## rhombohedral CoSc2O (R-3m), -3% uniaxial strain along [0001]
r2SCAN+rVV10 results
volume per atom: 13.2 Å³/atom

## monoclinic Y4SnTe4 (C2/m)
r2SCAN results
volume per atom: 33.2 Å³/atom

## triclinic V3Se4 (P-1), +2.25% uniaxial strain along [100]
MACE-MPA-0 (machine-learned potential) results
volume per atom: 18.6 Å³/atom
experiment: unstrained V3Se4 (C2/m): volume 18.24 Å³/atom (diffraction)

## monoclinic PbCd2Se3 (C2/c)
PBEsol results
volume per atom: 24.1 Å³/atom

## orthorhombic ZrNiSi2 (Cmcm)
r2SCAN results
volume per atom: 14.5 Å³/atom

## tetragonal Nb4N5 (I4/m)
r2SCAN results
volume per atom: 11.3 Å³/atom
experiment: volume 11.28 Å³/atom (diffraction)

## tetragonal Ga4P3Bi (I-42m)
LDA results
volume per atom: 22.2 Å³/atom

## C7H4F2Se (P21/m)
HSE06+D3 results
volume per atom: 14.0 Å³/atom

## monoclinic Zn2Ga2N2SO (Pm)
r2SCAN results
volume per atom: 13.4 Å³/atom

## Mn2CuGa (P4/mmm)
PET-OMat-S (machine-learned potential) results
volume per atom: 13.1 Å³/atom

## cubic BaSi2 (barium disilicide) (P4332), -1.2% biaxial strain in the (001) plane
SG4 results
volume per atom: 24.1 Å³/atom
experiment: unstrained BaSi2 (P-3m1): volume 25.20 Å³/atom (diffraction)

## cubic MnNi7 (Fm-3m), at 4 GPa
PBEsol results
volume per atom: 10.4 Å³/atom